First-principles data

Experimentally, Mg0.5Zn0.5O (alloy) has a band gap of 4.5 eV (film).
Task: estimate the GW (G0W0@PBE) result for MgZnO2 in P-4m2.
Answer: calculated E_gap 3.87 eV

Q: What does HSE06@PBE give for ZnMgCl4 in I4_1/amd?
A: The calculated E_gap is 2.84 eV.

Q: What does DFT (LDA) give for an atomically thin sheet of GeSnF2I2?
A: The calculated E_gap is 1.33 eV.

As measured, unstrained ZrBaO3 (cubic perovskite, Pm-3m) has a band gap of 4.76 eV (UV-visible transmittance).
Q: What does HSE06@PBE give for cubic ZrBaO3 in Pm-3m ((001) biaxial strain, ε = +3%)?
A: The calculated E_gap is 4.72 eV.

Task: estimate the PBE0 result for cubic PbCsBr3 in Pm-3m (-1.6% axial strain in the [111] direction).
Answer: calculated E_gap 2.93 eV

Task: estimate the rev-vdW-DF2 result for SnGe3SSe3 in Pm (+3% axial strain in the [001] direction).
Answer: calculated E_gap 0.45 eV

Experimentally, unstrained AlSb (F-43m) has a band gap of 1.6 eV.
Q: What does HSE06@PBE give for zinc blende AlSb ((110) biaxial strain, ε = -1.5%)?
A: The calculated E_gap is 1.56 eV.

Experimentally, unstrained ZrSiO4 (I41/amd) has a band gap of 7.1 eV (estimate from synchrotron-excited luminescence spectra).
Q: What does DFT-PBE give for ZrSiO4 in Cmmm (in the TiSiO4 lattice)?
A: The calculated E_gap is 1.27 eV.

Q: What does DFT-HSE06 give for an atomically thin sheet of SnTiZrTe6?
A: The calculated E_gap is 0.00 eV.

Measurements on InAs0.50Sb0.50 (alloy, zinc blende, F-43m) find a band gap of 0.11 eV (film, 5 K, magneto-infrared transmission).
Q: What does DFT-r2SCAN give for In2SbAs in P-4m2 (P = 6 GPa) (remark: doubtful: the gap is so narrow that the bands may be crossed or inverted)?
A: The calculated E_gap is 0.14 eV.

Q: What does DFT-HSE06 give for Li4Cl3Br in R-3m (P = 4 GPa)?
A: The calculated E_gap is 6.73 eV.

In the lab, ZnO (P63mc) shows a band gap of 3.2 eV (bulk).
Task: estimate the r²SCAN+D3(BJ)-ATM result for ZnO in P4_2/mnm.
Answer: calculated E_gap 1.22 eV